Calculated properties

We ran BEEF-vdW on a neutral vacant Pt site (site 2 of 5) in Pt5Se7Te3 (P3m1, no. 156) (supercell size: 45 atoms, reference: pure elements) (remark: doubtful: it includes the strain energy of another functional's geometry) and found that its E_f is 1.81 eV. We ran rev-vdW-DF2 on a neutral vacant O site (1-fold site) in CoO8Re2 (P-3, no. 147) (33-atom simulation cell) and found that its average DOS within approximately ±0.4 eV of the Fermi level is 0.385 states/eV per atom, its DOS spin polarization near EF is -77.24 %, its total magnetization of the cell is 8.818 Bohr magnetons and its maximum local spin moment is 2.532 Bohr magnetons. When the (110) facet of NaCl-type ruthenium monohydride (8.4 Å slab) is calculated with PBEsol, the surface energy is 2.62 J m⁻². We ran HISS on the (100) facet of CdGeK2O4 (I-4, no. 82) (11.8 Å slab) and found that its calculated band gap is 4.50 eV. We ran PBEsol on CaHF (Pmc21) and found that its mixing energy relative to CaF2 and CaH2 in the Pnma structure is 26.98 meV/atom. We ran PBEsol on a (100) thin film of PdSb2Zr (~8 Å thick, indexed on the ordered crystal's axes, outermost Sb replaced by Sn) and found that its mean NN distance is 2.794 Å, its thickness d from the bottommost to the topmost atom is 7.037 Å and its substituent–host nearest-neighbor distance in the film is 2.691 Å. We ran LDA on Mo2S2SeTe (Cm) and found that its hole effective mass (harmonic mean over directions) is 1.117 m₀. We ran BEEF-vdW on Au2In7Sr3 (C2/m, no. 12) (remark: doubtful: it includes the strain energy of another functional's geometry) and found that its ΔHf is -0.36 eV atom⁻¹. We ran LDA on Ti4GaAlN2 (P-6m2) and found that its average DOS within approximately ±0.4 eV of the Fermi level is 0.440 states/eV per atom. When a neutral native C interstitial in C4HfTa4V (P2/m, no. 10) (supercell size: 30 atoms, reference: pure elements) is calculated with LDA (remark: doubtful: it includes the strain energy of another functional's geometry), the E_f is -0.28 eV. When Ag at the Pd position in Pd2Pt9Sb (P4/mmm, no. 123) (site fraction 1/8) is calculated with r²SCAN, the average DOS within approximately ±0.4 eV of the Fermi level is 1.108 states/eV per atom. We ran r²SCAN on BiCa2Pd3 (R-3m, no. 166) and found that its average DOS within approximately ±0.4 eV of the Fermi level is 0.434 states/eV per atom. We ran r²SCAN on AgAlTe2 (I-42d) and found that its bulk modulus K is 47 GPa. When the (100) surface of CaRhGa3 (I4mm) (12.6 Å film) is calculated with r²SCAN, the mean NN distance is 2.575 Å and the minimum nearest-neighbour distance is 2.346 Å. When Ag7CuAu (Cm) is calculated with r2SCAN+SOC, the ΔHf is 0.01 eV atom⁻¹. When a (110) thin film of Pd2TiZr (~13 Å thick, indexed on the ordered crystal's axes, outermost Pd replaced by Pt) is calculated with PBEsol, the average DOS within approximately ±0.2 eV of the Fermi level is 0.986 states/eV per atom. When Cu2In (Cmcm, no. 63) is calculated with PBEsol, the average DOS within approximately ±0.2 eV of the Fermi level is 0.283 states/eV per atom. When the (100) facet of Li2O6RuSn (Pnn2, no. 34) (4.9 Å slab) is calculated with r²SCAN, the magnetic moment per atom is 0.00 μB/atom. We ran MEAM (force field) on the (010) surface of Ni7Al3 (C2/m) (7.3 Å film) and found that its surface energy is 1.85 J m⁻². We ran WC on Fe substituting for Ru (site 5 of 7) in Ru7Co5 (P3m1) (14.3% Fe) (remark: not the ground state) and found that its average DOS within approximately ±0.4 eV of the Fermi level is 1.200 states/eV per atom, its DOS spin polarization near EF is -14.11 %, its total magnetization of the cell is 8.816 Bohr magnetons and its maximum local spin moment is 2.249 Bohr magnetons. We ran PBEsol on a neutral B interstitial in ZrWMoN2 (Cc) (30-atom cell, from the pure elements) and found that its E_f is 0.50 eV. We ran HSE06 on the (010) facet of Al3CuY2 (Cm, no. 8) (11.1 Å slab) (remark: doubtful: it includes the strain energy of another functional's geometry) and found that its surface energy is 1.39 J m⁻². We ran LDA on an isolated sheet of AlB2N3 (P63/mcm, no. 193) (2-layer stack) and found that its valence band maximum below the vacuum level is 5.65 eV. When a neutral native Zn interstitial in SSe2TeZn4 (Amm2, no. 38) (32-atom simulation cell) is calculated with DD-RSH-CAM, the calculated widest band gap in the vicinity of the Fermi level is 1.506 eV and the calculated electronic gap between occupied and empty levels is 1.506 eV. When BLaNPt (P4/nmm, no. 129) is calculated with r²SCAN, the lattice constant a is 3.837 Å, the cell parameter along the c axis is 7.868 Å, the crystallographic density Dx is 10.29 g/cm^3, the mean NN distance is 1.926 Å and the minimum nearest-neighbour distance is 1.439 Å. When it is measured, a = 3.824 Å. We ran SOGGA on Al2Ga2IrPt3Zr4 (Imm2, no. 44) (remark: doubtful: it includes the strain energy of another functional's geometry) and found that its mixing energy relative to Zr2Pt2GaAl and Zr2Ir2GaAl in the P-6m2 structure is 5.299 meV/atom. We ran HISS on Nb at the Pt position in fluorite-type PtSn2 (Fm-3m, no. 225) (site fraction 1/8) and found that its average DOS within approximately ±0.4 eV of the Fermi level is 0.325 states/eV per atom. When the (010) facet of AlZnZr2 (Amm2, no. 38) (10.1 Å slab) is calculated with HSE06 (remark: doubtful: it includes the strain energy of another functional's geometry), the surface energy is 1.84 J m⁻². When a (11-20) thin film of C4Ta2WZr (~8 Å thick, outermost Ta replaced by Nb) is calculated with HSE06, the calculated band gap is 0.00 eV. When the (100) surface of La4Pd2Ag5 (P2/m) (14.8 Å film) is calculated with mBEEF (remark: doubtful: it includes the strain energy of another functional's geometry), the surface energy is 0.78 J m⁻². We ran r2SCAN+D3(BJ) on Sc at the vanadium position in S4VW (P-3m1, no. 164) (site fraction 1/6) and found that its lattice constant a is 3.200 Å, its cell parameter along the c axis is 24.33 Å, its average bond length at the dopant site (6 nearest neighbors) is 2.509 Å and its ΔV_atom/V_atom is 1.574 %. We ran revTPSS on a neutral vacant Mg site (6-fold site) in Ge3Mg2O8 (P63mc, no. 186) (26-atom simulation cell) and found that its total magnetization of the cell is 2 Bohr magnetons and its maximum local spin moment is 0.319 Bohr magnetons.